Simulation summary

- orthorhombic HfTa (Cmmm): GGA-PBE volume 20.0 Å³/atom
- trigonal InAl5Sb6 (P31m), +2.4% biaxial strain in the (10-10) plane, other dimensions held: AM05 electron effective mass 0.05 m_e
- fcc elemental magnesium: optB88-vdW elastic Debye temperature 364.7 K [experiment: Mg (phase not stated): Debye temperature 400 K (low temperature limit)]
- trigonal GaAlN2 (P3m1), -1% uniaxial strain along [0001]: GGA-PBEsol mean transverse strain 0.208 %
- monoclinic TaSn3Se5Te3 (Pm): vdW-DF-cx calculated band gap 0.00 eV
- tetragonal HgMg4Te5 (I-4): LAK hole mass (harmonic mean over directions) 0.424 m_e
- CdAs (Pbca): PET-OMAD-S (machine-learned potential) bulk modulus 57 GPa
- monoclinic lutetium orthotantalate (Pc): GGA-PBEsol volume 12.0 Å³/atom [experiment: LuTaO4 (P2/c): volume 11.92 Å³/atom (diffraction)]
- TaCrN2 (P-3m1): DFT-LDA (remark: doubtful: it includes the strain energy of another functional's geometry) formation energy -1.00 eV/atom
- orthorhombic MgZnO2 (Pmn21), +0.8% biaxial strain in the (001) plane: PET-OMat-S (machine-learned potential) energy relative to the unstrained cell 1.025 meV/atom, mean in-plane stress, positive in tension 1.628 GPa
- hexagonal MoReTe4 (P-6m2): GGA-PBE density of states within about 0.2 eV of the Fermi level 0.563 states/eV per atom, spin polarisation near the Fermi level 26.99 %, largest spin moment on one atom 0.475 μB
- orthorhombic chromium diantimonide (Fdd2), +3% biaxial strain in the (010) plane: GGA-PBE density of states within about 0.4 eV of the Fermi level 0.343 states/eV per atom, largest spin moment on one atom 2.749 μB, energy relative to the unstrained cell 18.01 meV/atom, mean in-plane stress, positive in tension 3.974 GPa [experiment: unstrained CrSb2 (marcasite/loellingite type, Pnnm): ordered moment 1.94 μB (for Cr, 4 K, neutron diffraction)]
- monoclinic HfSnGeSi3N8 (Pm): WC (remark: doubtful) hole mass (harmonic mean over directions) 1.547 m_e
- orthorhombic niobia (Pbam), at 10 GPa: GGA-PBEsol lattice constant a 6.115 Å, lattice constant b 7.187 Å, lattice constant c 3.689 Å, density 5.444 g/cm³, mean distance to the nearest neighbour 1.925 Å, mean distance from the Nb site to its 6 nearest neighbours 1.956 Å [experiment: Nb2O5 (phase not stated) at ambient pressure: density 4.47 g/cm³ (given as specific gravity)]
- orthorhombic NbWCN (Pmma), -1.5% biaxial strain in the (001) plane: r²SCAN density of states within about 0.2 eV of the Fermi level 0.195 states/eV per atom, mean in-plane stress, positive in tension -11.64 GPa
- rhombohedral MgHgSeTe (R3m): GGA-PBE volume 31.9 Å³/atom
- cubic WMoO6 (Fm-3m), +3% biaxial strain in the (001) plane, other dimensions held: PET-OMat-S (machine-learned potential) energy relative to the unstrained cell 41.76 meV/atom, mean in-plane stress, positive in tension 14.41 GPa
- LuScO2I2 (P4mm): PBE+D3(BJ) volume 21.3 Å³/atom
- B1 yttrium monoantimonide: GGA-PBE density of states within about 0.2 eV of the Fermi level 0.143 states/eV per atom
- trigonal In2AlP2As (P3m1): r²SCAN elastic constant C33 139.8 GPa, elastic constant C44 31.37 GPa, Poisson's ratio (Hill average) 0.280, Vickers hardness (empirical estimate) 5.504 GPa, longitudinal speed of sound in a polycrystal 5.201 km/s, transverse speed of sound in a polycrystal 2.876 km/s
- Al2AsSb (Cm): PET-OMAD-S (machine-learned potential) volume 25.9 Å³/atom
- alpha-hafnium metal: LDA+SOC (remark: doubtful) mean Fermi velocity 3.228 10⁵ m/s
- zinc-blende ZnTe, -3% biaxial strain in the (110) plane: PBE0@PBE calculated smallest direct gap 2.617 eV [experiment: unstrained ZnTe (F-43m): band gap 2.39 eV (2 K)]
- BiSnSbS4, two-dimensional (2D) nanosheet: AM05 (remark: doubtful) electron affinity 5.15 eV
- LiHgAs3O6 (R3): HSE06@PBE calculated smallest direct gap 3.463 eV
- rhombohedral Zr2FePt3 (R-3m): GGA-PBE magnetic moment 0.34 μB/atom
- Pb2ZrTiO6 (Pmm2), +2% biaxial strain in the (010) plane, other dimensions held: GGA-PBE calculated smallest direct gap 2.384 eV
- rhombohedral magnesium silicon arsenide (R-3m), +3% biaxial strain in the (0001) plane: GGA-PBEsol lattice constant a 3.735 Å, lattice constant c 19.19 Å, density 4.346 g/cm³, mean distance to the nearest neighbour 2.628 Å, shortest distance from Mg to its first shell of neighbours 2.814 Å, longest distance from Mg to its first shell of neighbours 2.814 Å
- trigonal In4Se3S (P3m1): PBEsol+D3 (remark: doubtful: the gap is so narrow that the bands may be inverted) electron effective mass 0.07 m_e
- BaPbZr2O6 (Fm-3m): GGA-PBEsol (remark: doubtful) hole mass (harmonic mean over directions) 1.472 m_e
- 1T-nickel ditelluride, -2% uniaxial strain along [0001]: PBE+D3(BJ) lowest optical phonon at the zone centre (negative if imaginary) 85.88 cm⁻¹
- tetragonal KLaRu2O6 (P4/mmm): GGA-PBE magnetic moment 0.09 μB/atom